Computed values

SrInVO4 (space group I4mm), at 7.5 GPa by GGA-PBEsol → density of states within about 0.2 eV of the Fermi energy 0.452 states/eV per atom, spin polarisation in the vicinity of the Fermi level 37.22 %, maximum local spin moment 0.489 μB
NiNa<sub>2</sub>Cl<sub>4</sub> (space group I4<sub>1</sub>/amd), spins ferromagnetic by r2SCAN meta-GGA (remark: doubtful) → density of states within about 0.4 eV of the Fermi energy 0.398 states/eV per atom, spin polarisation in the vicinity of the Fermi level -100 %
MoGeSi (space group I4mm), -1.2% biaxial strain in the (110) plane by r2SCAN+rVV10 (remark: doubtful) → density of states within about 0.2 eV of the Fermi energy 0.078 states/eV per atom
L10 NiFe (space group P4/mmm), -3% uniaxial strain along [110], other dimensions held by DFT-LDA → density of states within about 0.2 eV of the Fermi energy 0.867 states/eV per atom, average electron speed at the Fermi level 3.432 10⁵ m/s, spin polarisation in the vicinity of the Fermi level 1.82 %, maximum local spin moment 2.233 μB, strain-induced change in total energy 10.11 meV/atom, uniaxial stress (tension positive) -10.27 GPa [measured: unstrained NiFe (alloy, Fm-3m): ordered moment = 2.6 μB (for Fe, neutron diffuse scattering)]
Ti₂MoWCN (space group Imm2, orthorhombic) by optB88-vdW → cell volume per atom 12.7 Å^3/atom
Si<sub>5</sub>Ge<sub>3</sub> (space group P-43m), -0.75% uniaxial strain along [110] by SevenNet-0 (machine-learned potential) → lowest zone-center optical phonon frequency (negative if imaginary) 117.6 cm⁻¹
Re<sub>2</sub>AuAgO<sub>8</sub> (space group I-4) by GGA-PBEsol → a-axis lattice constant 5.392 Å, unit-cell parameter c 11.17 Å, theoretical density 8.239 g/cm^3, ⟨d<sub>NN</sub>⟩ 1.863 Å
Bi2Sb4Te9, sheet by GGA-PBEsol → EA 4.34 eV
cotunnite-type BaCl<sub>2</sub> by GGA-PBE → theoretical density 3.797 g/cm^3, ⟨d<sub>NN</sub>⟩ 3.134 Å, a-axis lattice constant 7.960 Å, cell length b 4.809 Å, unit-cell parameter c 9.515 Å, average first-shell bond length around the Cl site 3.171 Å [measured: density = 3.9 g/cm³ (298 K), a = 7.865, b = 4.731, c = 9.421 Å (quoted from Brackett et al., on the paper's own axes)]
Re<sub>2</sub>Sn<sub>2</sub>SeTe<sub>7</sub> (space group P3m1) by rVV10 → density of states within about 0.4 eV of the Fermi energy 0.713 states/eV per atom
BiInAuNi<sub>2</sub> (space group P3m1) by GGA-PBE (remark: doubtful: it includes the strain energy of another functional's geometry) → heat of formation -0.01 eV atom⁻¹
ScSi<sub>2</sub>NbO<sub>8</sub> (space group I-4m2), on the lattice of LuSi2NbO8 by r2SCAN meta-GGA → calculated lowest direct band-gap energy E<sub>dir</sub> 3.396 eV
CoRh (space group P-6m2) by MACE-MPA-0 (machine-learned potential) (remark: without LO-TO splitting) → maximum zone-center phonon frequency (no LO-TO splitting) 259 cm⁻¹
Ga<sub>3</sub>P<sub>2</sub>As (space group Imm2), -1.2% uniaxial strain along [001] by GGA-PBE → cell volume per atom 21.6 Å^3/atom
SnHfSr<sub>2</sub>O<sub>6</sub> (space group P4/mbm) by SevenNet-l3i5 (machine-learned potential) → cell volume per atom 13.8 Å^3/atom
SnSiO<sub>4</sub> (space group P2<sub>1</sub>), +5.4% shear strain between [100] and [010] by HSE06@PBE → calculated lowest direct band-gap energy E<sub>dir</sub> 4.363 eV
MnTl<sub>3</sub>Na<sub>2</sub>F<sub>9</sub> (space group Pmc2<sub>1</sub>) by PBE+U → maximum local spin moment 2.980 μB
emplectite (BiCuS<sub>2</sub>), +3.6% biaxial strain in the (001) plane by PBEsol+U → hole effective mass (harmonic mean over directions) 2.557 m_0
Ti<sub>2</sub>WNbO<sub>8</sub> (space group Pm), -1.5% biaxial strain in the (001) plane by r2SCAN meta-GGA → cell volume per atom 10.8 Å^3/atom
Co2Pt3PdSi3 (space group Amm2) by PET-OMat-S (machine-learned potential) → cell volume per atom 13.8 Å^3/atom
Re<sub>2</sub>GaCsO<sub>6</sub> (space group P4/mmm), -2% biaxial strain in the (001) plane by GGA-PBEsol (remark: doubtful) → net magnetic moment μ 0.05 μB per atom
LiCl (space group F-43m) by rev-vdW-DF2 → heat of formation -2.00 eV atom⁻¹ [measured: LiCl (cubic, Fm-3m): formation enthalpy = -2.118 eV/atom (298 K)]
SnO<sub>2</sub> (space group P4<sub>2</sub>/nmc) by GGA-PBEsol → a-axis lattice constant 3.559 Å, unit-cell parameter c 5.403 Å, theoretical density 7.314 g/cm^3, ⟨d<sub>NN</sub>⟩ 2.034 Å [measured: SnO2 (cassiterite, P42/mnm): density = 6.99 g/cm³ (pure material)]
ScCu4Al8 (space group I4/mmm) by rev-vdW-DF2 → density of states within about 0.4 eV of the Fermi energy 0.293 states/eV per atom
L12 FeNi<sub>3</sub> by GGA-PBEsol → lowest zone-center optical phonon frequency (negative if imaginary) 208.9 cm⁻¹
Ga<sub>4</sub>Mn (space group Im-3m), +3.6% biaxial strain in the (001) plane, other dimensions held by GGA-PBE → calculated E<sub>gap</sub> 0.00 eV [measured: unstrained Ga4Mn (Im-3m): band gap = 0 eV (a metal, no gap)]
Sn<sub>2</sub>GeSiO<sub>8</sub> (space group I-4) by GGA-PBEsol → heat of formation -1.87 eV atom⁻¹
CuBaO<sub>2</sub> (space group Cmcm) by GGA-PBEsol → density of states within about 0.2 eV of the Fermi energy 0.171 states/eV per atom
Mo<sub>2</sub>WTaSe<sub>8</sub> (space group Cm), +1.5% uniaxial strain along [001] by GGA-PBE (remark: doubtful) → density of states within about 0.4 eV of the Fermi energy 0.264 states/eV per atom
CoCrB<sub>8</sub> (space group C2/m) by PET-OMat-S (machine-learned potential) → cell volume per atom 7.4 Å^3/atom
GaIn<sub>2</sub>Te<sub>3</sub> (space group P-3m1) by GGA-PBE (remark: doubtful) → density of states within about 0.2 eV of the Fermi energy 0.388 states/eV per atom
AlMn<sub>2</sub>O<sub>4</sub> (space group Imma), +1% biaxial strain in the (001) plane by GGA-PBE → maximum distance from Mn to its first-shell neighbors 2.180 Å, (001) out-of-plane strain -0.880 %